First-principles data

When antiperovskite lithium oxide bromide [Pm$\bar{3}$m, cubic] is calculated with DFT-HSE06, the computed bandgap is 5.9 eV.
When monoclinic MoNa$_3$O$_3$N [Cm, monoclinic] is calculated with r²SCAN+rVV10, the magnetic moment is 0.0 Bohr magnetons per atom.
We ran a relaxation time of 10 fs in r²SCAN with spin-orbit coupling on cubic K$_2$RbP [Fm$\bar{3}$m, cubic] (temperature: 600, doping: 21) and found that its power factor S²σ at optimal electron doping at 600 K for a relaxation time of 10 fs is 5.0 μW/(cm K²) and its maximum p-type power factor at 600 K (τ = 10 fs) is 68.6 μW/(cm K²).
When tetragonal Tc$_4$TiZr$_4$ [I4/mmm, tetragonal] is calculated with DFT-r2SCAN, the formation enthalpy is -0.4 eV atom⁻¹.
When rhombohedral KGeAs [R3m, rhombohedral] is calculated with HSE06+D3, the computed bandgap is 1.2 eV.
We ran DFT-r2SCAN on tetragonal NiCoNa$_2$Ge$_2$ [P$\bar{4}$m2, tetragonal] and found that its largest atomic magnetic moment is 1.37 μB, its μ$_{0M}$ is 0.00 T, its Fermi-level spin polarization magnitude is 0.0 % and its energy gain of the FM state over the most stable alternative spin configuration is -66 meV per magnetic atom.
We ran DFT-r2SCAN on LiPdCd2 [Fm-3m] and found that its formation enthalpy is -0.4 eV atom⁻¹.
We ran DFT-r2SCAN on cubic Rh$_2$PaLi [Fm$\bar{3}$m, cubic] and found that its formation enthalpy is -0.6 eV atom⁻¹.
When BaSrBiTaO6 [R3] is calculated with DFT-HSE06, the formation enthalpy is -2.6 eV atom⁻¹.
When tetragonal RuMgSb [P4/nmm, tetragonal] is calculated with DFT-r2SCAN, the mean atomic volume is 20 Å^3/atom.
When Na2Te [Fm-3m] is calculated with Pollmann-Büttner model on r²SCAN+rVV10, with the ions' screening, the direct exciton binding energy including phonon screening is 0.0983 eV and the phonon-screened direct exciton radius is 12.5 angstrom.
We ran DFT-HSE06 on trigonal strontium metaniobate (SrNb$_2$O$_6$) [P$\bar{3}$, trigonal] and found that its computed minimum direct band gap is 5.57 eV, its crystallographic density D$_x$ is 4.73 g/cm³ and its energy relative to competing phases is 7 meV atom⁻¹. When SrNb2O6 (P21/c) is measured, the band gap is 4.18 eV (powder, UV-vis diffuse reflectance absorption edge). When SrNb2O6 (monoclinic, P21/c) is measured, the density is 5.11 g/cm³ (298 K).